Simulation summary

With WC, we obtain for KIrSe2 (P-3m1) (on the lattice of KIrS2) a theoretical bandgap energy of 1.02 eV.
Calculations on alpha-bismuth ferrite (-2% biaxial strain in the (11-20) plane) with DFT-PBEsol yield a theoretical bandgap energy of 0.73 eV.
With DFT-HSE06, we obtain for Mg4HgS2Te3 (Cm) a theoretical bandgap energy of 2.07 eV.
Calculations on CO2 (P42/mnm) (at 1.5 GPa) with HSE06+D3 yield a theoretical bandgap energy of 8.40 eV.
In experiments on SnSe0.25S0.75 (alloy, orthorhombic, Pnma), the smallest direct gap is 1.2 eV (film, UV-Vis transmission). Calculations on ordered SnSe0.25S0.75 (Pm) (-3.6% biaxial strain in the (010) plane) with DFT-r2SCAN yield a theoretical bandgap energy of 0.65 eV.
With rev-vdW-DF2, we obtain for ordered In1.5Al1.5As2Bi (Cm) a theoretical bandgap energy of 0.00 eV.
Calculations on PbCdTe2 (P4/mmm) with DFT-r2SCAN yield a theoretical bandgap energy of 0.00 eV.
In the lab, YSi2 (phase not stated) shows a band gap of 0 eV (metallic, no gap). With SCAN, we obtain for AlB2-type yttrium disilicide a theoretical bandgap energy of 0.00 eV.